| crystal | space group | case | method | remark | IP [eV] | measured |
|---|---|---|---|---|---|---|
| monoclinic In5NP3As | Cm, monoclinic | (010) face, slab thickness = 4.0 Å | DFT (r2SCAN) | - | 5.64 | - |
| rhombohedral magnesium cadmium zinc selenide MgCd2Zn2Se5 | R3m, rhombohedral | (11-20) face, slab thickness = 6.2 Å | BLYP | - | 5.52 | - |
| InGa3P3Sb | P3m1 | (11-20) surface, 10.1 Å film | HISS+SOC | - | 5.31 | - |
| MoSSe | Pmma | sheet, 2 layers | r²SCAN+rVV10 | - | 5.53 | - |
| rhombohedral NbS2H | R3m, rhombohedral | ultrathin sheet, 1-layer-thick film | rev-vdW-DF2 | - | 6.89 | - |
| Hf2SnS6 | P-31m | sheet, 3 layers | HSE06+D3 | - | 7.25 | - |
| rhombohedral magnesium orthovanadate | R-3m, rhombohedral | (0001) face, slab thickness = 4.6 Å | DFT (LDA) | - | 4.32 | - |
| In4GaP3As2 | Imm2 | (100) surface, 8.3 Å film | DFT (r2SCAN) | - | 5.36 | - |
| tetragonal Mg2STe | I-42d, tetragonal | (110) face, slab thickness = 10.7 Å | HISS | - | 6.62 | - |
| orthorhombic Cu2SiS3 | Fdd2, orthorhombic | (010) face, slab thickness = 5.5 Å | r²SCAN+D3(BJ)-ATM | - | 5.45 | - |
| orthorhombic dibarium silicide | Pnma, orthorhombic | (001) face, slab thickness = 19.9 Å | HSE12s | doubtful: the run may have ended in a false, metastable or unconverged electronic or spin state | 2.07 | - |
| matlockite-type BaFI | P4/nmm, tetragonal | (100) face, slab thickness = 9.2 Å | BLYP | - | 4.96 | - |
| tetragonal Sr4BiTe2Br | I4/mmm, tetragonal | (100) face, slab thickness = 16.4 Å | AM05 | - | 3.23 | - |
| orthorhombic Zr2S3Se | Pmn2_1, orthorhombic | ultrathin sheet, 4L | HSE06+D3 | doubtful | 6.71 | ZrS1.5Se0.5 (alloy, P-3m1): ionisation energy 6.74 eV ((001) face, photoemission threshold) |
| monoclinic Cd2HgSeTe2 | Cm, monoclinic | (010) face, slab thickness = 9.0 Å | DFT (LDA) | - | 5.47 | - |
| tetragonal calcium dichloride | - | (101) face, slab thickness = 6.9 Å | r²SCAN+D3(BJ) | - | 7.68 | - |
| AuGaTe3 | P-1 | (110) surface, 13.3 Å film | mTASK | - | 5.10 | - |
| HgGeS | - | thin (11-20)-oriented layer, around 9 angstroms thick, outermost germanium swapped out for silicon | DFT (r2SCAN) | - | 5.34 | - |
| Sr2NH | R-3m | (11-20) surface, 13.2 Å film | r²SCAN+rVV10 | - | 2.54 | - |
| matlockite-type PbFI | - | ultrathin sheet, 1-layer-thick film | rev-vdW-DF2 | - | 6.68 | - |
| Al2Si2P3Br3 | P31m | sheet, 1 layer | mTASK | doubtful | 6.52 | - |
| cesium rubidium calcium chloride CsRbCaCl4 | - | thin (100)-oriented layer, around 8 angstroms thick, outermost calcium swapped out for barium | DFT (r2SCAN) | - | 6.45 | - |
| orthorhombic strontium tin selenide SrSn2Se3 | Pmc2_1, orthorhombic | (010) face, slab thickness = 11.0 Å | hybrid DFT (HSE06) | - | 5.22 | - |
| trigonal HfTi2SiC4 | P3m1, trigonal | (11-20) face, slab thickness = 8.4 Å | hybrid DFT (HSE06) | - | 4.18 | - |